We ran PBE on rutile MgF2 [P42/mnm] (+3% biaxial strain in the (001) plane) (remark: without LO-TO splitting) and found that its highest zone-center phonon frequency is 458 cm⁻¹. In the lab, unstrained MgF2 (rutile, P42/mnm) shows a highest zone-centre phonon of 511.2 cm⁻¹ (single crystal, 300 K, Raman spectroscopy). When cubic K2SnBr6 [Fm-3m] (on the lattice of K2SeBr6) is calculated with PBEsol, the theoretical smallest direct gap is 0.894 eV. When Mn4SeTe3 [P-6m2, #187] is calculated with MACE-MPA-0 (machine-learned potential), the volume is 22.9 Å³ per atom. We ran MACE-MPA-0 (machine-learned potential) on manganese cobalt antimonide (MnCoSb4) [P2/m, #10] and found that its volume is 21.2 Å³ per atom. We ran MS2 on otavite (CdCO3) (+3% biaxial strain parallel to (0001)) and found that its hole mass (harmonic mean over directions) is 1.650 m_e. When magnesium oxide (MgO2) [R-3m, #166] ([1-100]–[0001] shear strain: +1.8%) is calculated with HSE06@PBE, the theoretical smallest direct gap is 4.558 eV. Measurements on MgO2 (Pa-3) find an optical gap of 4.41 eV (nanostructure, UV-Vis absorption). We ran LDA on PbBi2SnO6 [R3] (remark: without LO-TO splitting) and found that its highest zone-center phonon frequency is 562 cm⁻¹. When Sr2ZrVO6 [P4/mmm] (+4.5% biaxial strain in the (001) plane, other dimensions held) is calculated with WC, the theoretical band gap is 0.00 eV. When Ti3Ge2Si [P63/mmc] is calculated with PET-MAD-S 1.6 (machine-learned potential), the bulk modulus is 112 GPa. When FeOsSb3As [Pm, #6] (uniaxially strained by -1.5% along [010]) is calculated with PBE, the uniaxial stress, positive in tension is -2.632 GPa. When Y2Ni8GaAl intermetallic [Cmmm, #65] (-0.5% biaxial strain parallel to (010)) is calculated with PBEsol, the theoretical band gap is 0.00 eV. When CoCu3Al8 intermetallic [C2, #5] is calculated with SevenNet-0 (machine-learned potential) (remark: without LO-TO splitting), the highest zone-center phonon frequency is 288 cm⁻¹. When silver aluminum oxide (AgAlO2) [R3m, #160] (at 4.5 GPa) is calculated with PBE, the mean electron effective mass is 0.33 electron masses. When Al2AsP [P3m1, #156] is calculated with PBE, the lowest optical phonon at the zone centre (negative if imaginary) is 87.80 cm⁻¹ and the mean electronic relative permittivity is 8.812. We ran GW (G0W0@PBE) on yttrium indium nitride (Y2InN3) [P-3m1, #164] (lattice parameters set to Sc2InN3 values) and found that its theoretical band gap is 1.72 eV. When Ga4NAs3 [I-42m, #121] is calculated with PET-OMat-S (machine-learned potential), the volume is 20.0 Å³ per atom.